Simulation summary

AlAcSrO₄ [I4mm] by r2SCAN -> calculated smallest direct gap 3.90 eV
fergusonite NbYO₄ by HSE06 -> calculated smallest direct gap 5.44 eV, crystallographic density D_x 5.56 g/cm³, energy above the lowest-energy combination of other phases -98 meV/atom; vs measured: band gap = 4.55 eV (monoclinic fergusonite, powder, UV-vis diffuse reflectance), density = 5.52 g/cm³
ZnK₄P₂ [R3̄m] by HSE06 -> calculated smallest direct gap 1.76 eV
Li₃N₂H₄Br [Immm] by HSE06+D3 -> calculated smallest direct gap 4.74 eV, crystallographic density D_x 2.09 g/cm³
ZrURb₂O₆ [P4mm] by HSE06 -> calculated smallest direct gap 3.58 eV, calculated band gap including spin-orbit coupling 3.26 eV
Cu3GaTe2I2 [P-4m2] by HSE06 -> calculated smallest direct gap 1.22 eV, crystallographic density D_x 5.70 g/cm³, energy above the lowest-energy combination of other phases 7 meV/atom
Bi₂Ca₂Sr [P3̄m1] by HSE06 -> calculated smallest direct gap 1.44 eV
BaCuInS3 [Cmcm] by r2SCAN -> calculated smallest direct gap 0.69 eV
LiCdInS2 [P3m1] by HSE06 -> calculated smallest direct gap 1.67 eV, crystallographic density D_x 4.09 g/cm³, energy above the lowest-energy combination of other phases 135 meV/atom
TiPN₃ [Pmc2₁] by r2SCAN -> calculated smallest direct gap 1.46 eV
LiRbTe [P6₃/mmc] by HSE06 -> calculated smallest direct gap 2.88 eV, crystallographic density D_x 3.56 g/cm³, energy above the lowest-energy combination of other phases 40 meV/atom
B2O3 [C2] by HSE06 -> calculated smallest direct gap 8.43 eV
MnBiTe₂I [P3m1] by HSE06 -> calculated smallest direct gap 1.93 eV
RhI3 [C2/m] by HSE06 -> calculated smallest direct gap 2.01 eV; vs measured: optical gap = 1.2 eV (powder)
LiSbS₂ [Pna2₁] by HSE06 -> calculated smallest direct gap 1.08 eV
Be10P2Se7 [P3m1] by HSE06 -> calculated smallest direct gap 2.70 eV